crystal & space group & system & method & remark & result & experimental value \\
\hline
chalcopyrite LiGaTe$_2$ & - & - & r²SCAN's bands fitted to HSE06's (with spin-orbit coupling) & - & HSE06+SOC band gap of the bands used 2.23 eV & - \\
FeOF & P42/m & - & r²SCAN+U, Reuss's bound at 300 K & - & Reuss-averaged bulk modulus at 300 K from r2SCAN with a Hubbard U correction 136.7 GPa & - \\
La$_3$BiO$_6$ & I2$_1$3, #199 & - & DFT-HSE06 & - & calculated E$_g$^dir 3.88 eV & - \\
AcRh$_2$Sn$_2$ & P4/nmm, #129 & - & DFT-r2SCAN & - & modulus of elasticity in shear 30 GPa; Young's modulus E 82 GPa & - \\
Sc$_4$Pt$_3$Ag & R-3m, #166 & - & DFT-r2SCAN & - & formation energy per atom -1.1 eV/atom & - \\
rock-salt MgS & Fm-3m & - & DFT-HSE06 & - & calculated E$_g$^dir 4.82 eV & - \\
ThOs2Si2 & I4/mmm & wavelength: 800, thickness: 10 & r²SCAN, from the optical spectrum & - & free-carrier plasma frequency ω$_p$ 4.34 eV & - \\
Ti$_3$Co$_4$Zn & R-3m, #166 & - & DFT-r2SCAN & - & modulus of elasticity in shear 93 GPa; Young's modulus E 235 GPa & - \\
SrCu$_4$As$_2$ & R-3m, #166 & - & rev-vdW-DF2 & - & volume 17 Å³ per atom & volume = 17.08 Å³/atom (diffraction) \\
Ba5Ta4O15 & P-3m1 & - & DFT-r2SCAN & - & formation energy per atom -3.3 eV/atom & - \\
PrVO4 & P21/c & - & DD-r²SCANH & 4f levels left out & calculated bandgap 6.1 eV & PrVO4 (I41/amd): band gap = 3.06 eV (optical absorption) \\
SnS2 & I-42d & - & DFT-r2SCAN & - & K$_0$ 14 GPa & SnS2 (berndtite, P-3m1): bulk modulus = 29 GPa (single crystal, isothermal, linear P-V fit to 5 GPa, static compression) \\
Pd$_5$Al$_6$ & P-3m1, #164 & - & a learned potential, harmonic, on a structure that the potential relaxed and DFT didn't & - & lowest Γ-point optical phonon frequency from a machine-learned potential (negative if imaginary) 68 cm-1; highest Γ-point phonon frequency without LO-TO splitting (machine-learning potential) 342 cm-1; lowest phonon frequency at cell-doubling wavevectors from a machine-learning potential (negative if imaginary) 40 cm-1; largest imaginary phonon frequency from a machine-learning potential (given as negative, 0 if none) 0 cm-1; maximum phonon frequency (machine-learning potential) 354 cm-1; MLIP-predicted mean phonon wavenumber 195 cm-1 & - \\
Al$_4$SiO$_8$ & C2/m, #12 & - & DFT-HSE06 & - & BTE-calculated a-axis lattice thermal conductivity κ$_L$ at T = 300 K at the HSE06 level 17.26 W m-1 K-1; b-axis lattice thermal conductivity at 300 K (HSE06, phonon BTE) 42.74 W m-1 K-1; lattice thermal conductivity along the c axis at 300 K (BTE, HSE06) 22.51 W m-1 K-1; HSE06 BTE mean free path Λ$_{50}$ at 50% thermal conductivity accumulation at 300 K 49.6 nm; directionally averaged lattice thermal conductivity κ$_L$ of the isotopically pure crystal at 300 K from the HSE06 phonon BTE 28.32 W m-1 K-1; τ$_{4ph}$⁻¹/τ$_{tot}$⁻¹ for heat-carrying phonons at T = 300 K (HSE06, Boltzmann equation) 3.3 % & - \\
Sc$_4$Bi$_3$Se & Cmmm, #65 & - & DFT-PBEsol & - & K$_0$ 69 GPa & - \\
YCo$_3$ & R-3m, #166 & - & DFT-r2SCAN & - & crystallographic density D$_x$ 7.51 g/cc; energy relative to competing phases 42 meV/atom; atomization energy per atom 4.66 eV/atom; electronic DOS g(E$_F$) 0.88 per eV per atom & - \\
HgGa2Se2 & R-3m & - & DFT-r2SCAN & - & electronic contribution to the dielectric constant 7.23 & - \\
NdIrGe & Pnma & - & DFT-r2SCAN & - & frequency shift per unit pressure of the highest Gamma-point phonon 4.61 cm⁻¹ per GPa; mode Grüneisen parameter of the highest-frequency zone-center phonon 2.52; pressure-induced shift rate of the highest-frequency Raman peak 4.61 cm⁻¹ per GPa; B (hydrostatic compression) 118 GPa; maximum phonon frequency ω$_{max}$ at the Gamma point (no NAC) 216 cm-1; increase in Raman shift of the highest-energy Raman-allowed mode under a linear compression of 1% 16.3 cm-1 & - \\
Sb2SiTe4 & R-3m & - & HSE06+D3 & - & crystallographic density D$_x$ 6.59 g/cc; energy relative to competing phases 82 meV/atom & - \\
TlY$_3$O$_6$ & R-3, #148 & - & DFT-r2SCAN & - & volume 15 Å³ per atom & - \\
CdMoN$_2$ (11-28) surface & P6$_3$/mmc, #194 & - & DFT-r2SCAN & - & work function 4.4 eV & - \\
YCu4Hg & F-43m & - & DFT-r2SCAN & - & crystallographic density D$_x$ 9.88 g/cc; energy relative to competing phases -25 meV/atom; atomization energy per atom 3.61 eV/atom; electronic DOS g(E$_F$) 0.44 per eV per atom & - \\
InO & I4/mmm, #139 & - & DFT-r2SCAN & - & crystallographic density D$_x$ 5.97 g/cc; energy relative to competing phases -5 meV/atom; atomization energy per atom 4.17 eV/atom & - \\
MgHgZn$_2$S$_4$ & I-42m, #121 & temperature: 300, mass of: Hg, mass: 65.4 & Boltzmann equation in the hybrid HSE06, with Hg's mass set to 65.4 & - & relative coherence contribution to the lattice thermal conductivity at 300 K (BTE, HSE06, mass of one element modified) 1.86 %; 4ph share of the total scattering rate of heat-carrying phonons at 300 K (HSE06 phonon BTE, mass substitution on one element) 18.5 %; phonon mean free path at 50% cumulative lattice thermal conductivity at 300 K (BTE, HSE06, one element's mass changed) 155.8 nm; a-axis phonon thermal conductivity κ$_{ph}$ at T = 300 K from HSE06 Boltzmann transport with one element's mass artificially changed 7.88 W m-1 K-1; lattice thermal conductivity along the b axis at 300 K from the Boltzmann transport equation in HSE06 with the atomic mass of one element changed 7.88 W m-1 K-1; lattice thermal conductivity along the c axis at 300 K (BTE, HSE06) with the atomic mass of one element altered 6.77 W m-1 K-1 & - \\